DFT results

In$_{2}$Mg$_{7}$ (11$\bar{2}$0) [P$\bar{3}$1m] (slab thickness = 11.0 Å) was studied in r2SCAN+D4, where its computed band gap equals 0.00 eV.
Within SG4, the (001) surface of Li2TeS3 [P21/c] (7.7 Å film) is found to have a computed band gap of 1.20 eV. Experimentally, bulk Li2TeS3 (P21/c) has an optical gap of 1.95 eV (at an unstated temperature, from the optical absorption spectrum).